When AlB3As4 (R3m) (16 GPa) is calculated with r2SCAN, the softest optical mode frequency at q = 0 (negative if unstable) is 62.12 1/cm. When SbInSe3 (P21/m) (fixed SbInS3 cell) is calculated with PBEsol (remark: doubtful), the total (electronic + ionic) dielectric constant is 43.7. When AlRuAs (P4/nmm) is calculated with PBEsol+DMFT, the largest lasting magnetic moment of any d shell in the paramagnetic regime is 0.073 μ_B, the largest instantaneous d-shell magnetic moment is 1.419 μ_B and the ratio of the quasiparticle effective mass to the band mass is 1.088. We ran HSE06 on ZrGa2Ge (P4/mmm) and found that its softest optical mode frequency at q = 0 (negative if unstable) is -55.14 1/cm. We ran r2SCAN+rVV10 on rhombohedral Bi (-1.5% [1-100] uniaxial strain) and found that its theoretical electronic band gap is 0.00 eV. Measurements on unstrained Bi (R-3m) find a smallest direct gap of 0.01 eV (0 K, L-point gap of a semimetal, indirect band overlap). When BeOsSn (I4mm) is calculated with MACE-MPA-0 (machine-learned potential), the elastic stiffness c44 is 101.0 GPa, the Voigt-Reuss-Hill Poisson ratio ν_VRH is 0.319, the longitudinal sound velocity v_l (polycrystalline) is 5.277 km s⁻¹, the v_t (polycrystal) is 2.722 km s⁻¹ and the elastic Debye temperature θ_D is 373.6 K. We ran PBEsol on ZrTi2Cu (P4/mmm) and found that its formation energy is -0.03 eV per atom. When LuRu (Pm-3m) is calculated with OFR2, the cell volume per atom is 17.9 A^3/atom. In experiments on it, the volume is 18.45 Å³/atom (diffraction). When KAlTe2 (C2/c) is calculated with HSE06, the theoretical minimum vertical band gap is 3.089 eV. We ran LDA on ordered AlP0.5Sb0.5 (R3m) and found that its theoretical minimum vertical band gap is 0.586 eV. We ran PBEsol on ZnGaAl (F-43m) and found that its cell volume per atom is 17.5 A^3/atom. We ran SCAN on YHfNb2Ge2 (P4mm) and found that its formation energy is -0.66 eV per atom. When Mg4Ag3Ga (P4/mmm) is calculated with SevenNet-l3i5 (machine-learned potential) (remark: without LO-TO splitting), the highest optical phonon frequency at Γ is 211 1/cm. When RbAgBr2 (R-3m) (fixed RbKBr2 cell) is calculated with r2SCAN0+SOC, the theoretical electronic band gap is 4.30 eV. When LiYAuGa (F-43m) is calculated with PBEsol, the cell volume per atom is 19.0 A^3/atom. When SrInN (P4/nmm) is calculated with WC, the softest optical mode frequency at q = 0 (negative if unstable) is 89.95 1/cm.